compound; symmetry; case; functional; remark; calculated band-gap energy [eV]; experiment
Hf4GeSn3; P-43m; on the lattice of Pb4GeSn3; HSE06; -; 0.57; -
Na3Ag2AuF6; C2/m; -; HISS+SOC; -; 4.18; -
BeInAlTeSe3; P1; at 1.5 GPa; PBE0; -; 2.86; -
In3Ga4P7; R3m; -; HISS; -; 2.02; -
TaW4Ti; Cmm2; -; vdW-DF; -; 0.00; -
Ba2ScO3F; P4/nmm; -; HSE06; -; 4.99; -
beta-Si3N4; P63/m; +3.38% shear strain between [0001] and [11-20]; N12-SX; -; 6.08; unstrained Si3N4 (γ, spinel, Fd-3m): band gap = 5.05 eV
Ba3HfZr2O9; P-3m1; +1.12% shear strain between [0001] and [11-20]; r2SCAN; -; 3.82; -
copper indium selenide; P-4m2; +1.5% biaxial strain in the (001) plane; HSE06; -; 0.58; unstrained CuInSe2 (chalcopyrite, I-42d): band gap = 1.0 eV (direct)
BaSrScAsO6; F-43m; -; DD-PBE0; -; 5.51; -
Cd2Zn3O5; R-3m; on the lattice of Mg2Zn3O5; BLYP; -; 0.79; Cd0.4Zn0.6O (alloy, wurtzite, P63mc): optical gap = 2.95 eV (direct, electrodeposited polycrystalline film, optical transmission)
Sc2YAlN4; P3m1; -; PBEsol; -; 1.67; -
digallium pentatelluride; I4/m; +1.2% uniaxial strain along [001]; r2SCAN; -; 1.28; Ga2Te5 (I4/m): smallest direct gap = 1.36 eV (film, optical absorption corrected for scattering)
PdNiF6; R-3; +2.25% shear strain between [0001] and [11-20]; HSE06; doubtful: the k-points may have missed a band edge, or a crossing of bands; 3.57; -
TlGa2AlAs4; I-42m; -; HSE06; -; 0.91; -
wolframite-type ScTaO4; P2/c; -; GW (G0W0 from HSE06); -; 6.50; -
AlBiSbInO6; R3; at 2 GPa; GW (G0W0 from HSE06); -; 4.59; -
GaAl5N5As; R3; -; HSE06; -; 2.82; -
Ti3Mo5; Cmmm; -; HSE06; -; 0.00; -
In2GaAlP4; Pm; -2% uniaxial strain along [010]; GLLB-SC; -; 1.78; unstrained Al0.25Ga0.25In0.5P (alloy, F-43m): band gap = 2.25 eV (disordered alloy, at direct-indirect crossover composition)
NbRh; P4/mmm; +1.2% shear strain between [100] and [001]; LDA; -; 0.00; unstrained NbRh (L1_0, P4/mmm): band gap = 0 eV (a metal, no gap)
HP3-silicon(IV) sulfide; -; -; PBEsol; -; 2.86; -
Sr2CdO3; Imm2; -; DSH; -; 3.92; -
δ-CsPbI3; Pnma; -; r²SCANh+SOC; -; 2.60; -
Ca2SnF8; C2/m; +0.75% shear strain between [010] and [001]; DD-RSH-CAM; -; 11.41; -
V8Au; I4/mmm; -2% biaxial strain in the (001) plane; HSE12; -; 0.00; -
ZrTiSe4Br4; C2; on the lattice of ZrTiS4Br4; HSE06+D3(BJ); -; 1.70; -
In3AlP2As2; Cm; -; evGW0@r²SCAN; -; 1.41; -
YScCuNi; F-43m; -; r2SCAN; -; 0.00; -
W4MoC4; I4/m; on the lattice of Ta4MoC4; r2SCAN; -; 0.00; -
AuGa; P2_1/m; on the lattice of AuSn; PBEsol; -; 0.00; unstrained AuGa (B31): band gap = 0 eV (a metal, no gap)
Sn2GeSi; Cm; -; rSCAN; -; 0.00; -